DFT results

## Sr2Se3 [P-1]
DFT-HSE06 results
calculated min. direct gap: 1.943 eV
Voigt–Reuss–Hill shear modulus: 17.23 GPa
E_VRH: 45.36 GPa
Poisson's ratio (Hill): 0.316
longitudinal wave speed cL in a polycrystal: 3.755 km s⁻¹
isotropic aggregate VS: 1.947 km s⁻¹

## ZnCuP2O7 [C2/c]
DFT-HSE06 results
calculated band-gap energy: 3.59 eV

## HfSn3S3Se5 [P3m1], +1% biaxial strain in the (0001) plane
rev-vdW-DF2 results
optical absorption threshold at 10 per micron: 1.579 eV
R at 589 nm: 39.31 %
real part of the complex refractive index at 589 nm: 3.978
extinction coefficient k at 589 nm: 1.199
real part of the complex refractive index at 193 nm: 1.402
extinction coefficient k at 193 nm: 2.377

## NaBaTiBiO6 [F-43m], +1% biaxial strain in the (001) plane, other dimensions held
DFT-HSE06 results
remark: doubtful
electron effective mass m*: 0.34 m₀

## IrSi2 [Fm-3m]
DFT-PBEsol results
V/N: 15.3 Å^3/atom

## WNb2HfC4 [R3m]
DFT-r2SCAN results
V/N: 11.3 Å^3/atom

## Ba4Zn2PNAs2 [Pm], -1% biaxial strain in the (001) plane
DFT-PBEsol results
hole eff. mass (directional harmonic avg.): 0.260 m₀
strain energy Es: 1.310 meV per atom
average of the two in-plane principal stresses (tension taken as positive): -0.723 GPa

## SnWS2Se2 [P-3m1]
r2SCAN-L results
electronic DOS in a window of about ±0.2 eV centered on the Fermi energy: 0.263 states/eV per atom

## tetragonal LaVO4 [I41/amd], -1% uniaxial strain along [100]
TPSS results
electron effective mass m*: 1.23 m₀

## δ-Ni2Al3
PBEsol+DMFT results
largest long-lived d-shell local moment in the paramagnetic state: 0.031 μB
largest instantaneous d-electron local moment: 0.937 μB
quasiparticle mass enhancement: 1.101

## SnK2Cl4I2 [I4/mmm]
PBEsol+D3(BJ) results
heat of formation: -1.50 eV atom⁻¹

## In2PbMo2O8 [R-3m]
HSE03 results
calculated band-gap energy: 2.71 eV

## ScLaSrO4 [I4mm]
DFT-PBEsol results
calculated band-gap energy: 3.28 eV

## Rh2CoAgAl4 [R-3m]
PET-OMat-S (machine-learned potential) results
heat of formation: -0.64 eV atom⁻¹

## RhRuSc4 [I422], at 4 GPa
DFT-PBEsol results
electronic DOS in a window of about ±0.2 eV centered on the Fermi energy: 1.013 states/eV per atom
Voigt–Reuss–Hill shear modulus: 30.52 GPa
E_VRH: 84.21 GPa
elastic stiffness constant C11: 172.7 GPa
elastic stiffness constant C12: 106.6 GPa
elastic stiffness constant C13: 71.80 GPa

## VAu3 [Pm-3m], on the lattice of VPt3
DFT-PBEsol results
electronic DOS in a window of about ±0.2 eV centered on the Fermi energy: 0.858 states/eV per atom
mean Fermi velocity ⟨vF⟩: 2.665 10⁵ m/s
spin polarization near the Fermi level: 26.84 %
max. atomic spin moment ms: 2.522 μB

## Fe2Al2BaO7 [P6_3/m], at 4.5 GPa
r2SCAN+rVV10 results
max. atomic spin moment ms: 4.060 μB

## CaAsO3 [R-3]
DFT-HSE06 results
remark: doubtful: it includes the strain energy of another functional's geometry
heat of formation: -1.92 eV atom⁻¹

## Ga2Co5Fe [I4/mmm], +2% uniaxial strain along [100]
SevenNet-0 (machine-learned potential) results
strain energy Es: 2.553 meV per atom
uniaxial stress (tension positive): 3.517 GPa

## Ga6TeSe2S3 [P3m1]
HSE06+D3 results
a-axis lattice constant: 3.727 Å
unit-cell parameter c: 24.39 Å
ρ: 4.528 g/cm3
average distance from each atom to its closest neighbor: 2.418 Å

## PdPtB [Fdd2]
r2SCAN+rVV10 results
electronic DOS in a window of about ±0.4 eV centered on the Fermi energy: 0.251 states/eV per atom

## rhombohedral molybdenum(IV) sulfide
GFN1-xTB (tight binding) results
remark: doubtful: it relaxed to a cell whose proportions differ from the given one's by over 8%
V/N: 17.8 Å^3/atom
measured: volume = 17.68 Å³/atom (diffraction)

## TaWS4 [P-6m2]
HSE06+D3(BJ) results
calculated band-gap energy: 0.00 eV

## Co4RuNb [F-43m]
PBEsol+DMFT results
largest long-lived d-shell local moment in the paramagnetic state: 0.513 μB
largest instantaneous d-electron local moment: 1.741 μB
quasiparticle mass enhancement: 1.681

## Rb2TeCl4Br2 [I4/mmm], +0.8% uniaxial strain along [110]
GLLB-SC results
electron effective mass m*: 0.68 m₀

## TaCs3Se4 [I-42m]
GLLB-SC results
electron effective mass m*: 1.39 m₀

## diamond-cubic germanium [Fd-3m]
DFT-r2SCAN results
ρ: 5.274 g/cm3
average distance from each atom to its closest neighbor: 2.458 Å
a-axis lattice constant: 5.677 Å
average distance from the Ge site to its 4 nearest neighbors: 2.458 Å
measured: density = 5.35 g/cm³ (diamond type), a = 5.658 Å (diamond, table headed low temperature)

## InSiTe3, sheet, -3% biaxial strain in its plane
DFT-r2SCAN results
remark: doubtful
hole eff. mass (directional harmonic avg.): 0.293 m₀

## TaMo4N4 [I4/m]
DFT-PBEsol results
electronic DOS in a window of about ±0.2 eV centered on the Fermi energy: 0.348 states/eV per atom

## ZnCu2Hf [P4/mmm]
BEEF-vdW results
heat of formation: -0.08 eV atom⁻¹

## Co2Ga2Sn [P-3m1]
PET-OMat-S (machine-learned potential) results
heat of formation: -0.15 eV atom⁻¹

## CrTi3CN [Amm2], spins up-up-down
WC results
magnetic moment per atom: 0.02 μ_B/atom